Q: What does MEAM (force field) give for NiPt (space group P-6m2)?
A: The volume per atom is 13.2 Å³/atom.

Task: estimate the PET-OMAD-S+D3(BJ) (machine-learned potential) result for AgAs$_{2}$AuK$_{4}$ (space group C2/m).
Answer: volume per atom 26.4 Å³/atom

Task: estimate the vdW-DF-C09 result for LuS$_{6}$V (space group Pm).
Answer: volume per atom 18.8 Å³/atom

Task: estimate the PET-OMat-S (machine-learned potential) result for CHf$_{2}$N$_{2}$Zr (space group Pm).
Answer: volume per atom 12.1 Å³/atom

In experiments on GeTe (Fm-3m), the volume is 27.16 Å³/atom (diffraction).
Q: What does DFT (LDA) give for cubic GeTe (space group Fm-3m)?
A: The volume per atom is 25.4 Å³/atom.

Q: What does DFT-PBE give for Al$_{3}$As$_{4}$Ga (space group P-43m) (remark: doubtful)?
A: The volume per atom is 23.7 Å³/atom.

Task: estimate the SevenNet-0 (machine-learned potential) result for GeHfO$_{8}$Zr$_{2}$ (space group P-42m).
Answer: volume per atom 11.1 Å³/atom

Task: estimate the SevenNet-l3i5 (machine-learned potential) result for In2AlAs2Sb (space group Imm2).
Answer: volume per atom 29.8 Å³/atom

Measurements on TiZn3 (Pm-3m) find a volume of 15.20 Å³/atom (diffraction).
Task: estimate the PET-OMAD-S (machine-learned potential) result for Cu3Au-type TiZn$_{3}$.
Answer: volume per atom 14.3 Å³/atom

Q: What does PET-MAD-S 1.6 (machine-learned potential) give for Zn4Se2STe (space group Pm)?
A: The volume per atom is 23.3 Å³/atom.

Q: What does DFT-r2SCAN give for In2PAs (space group P-4m2)?
A: The volume per atom is 27.1 Å³/atom.

In experiments on Ir (Fm-3m), the volume is 14.15 Å³/atom (diffraction).
Q: What does DFT-PBE give for fcc Ir (space group Fm-3m)?
A: The volume per atom is 14.5 Å³/atom.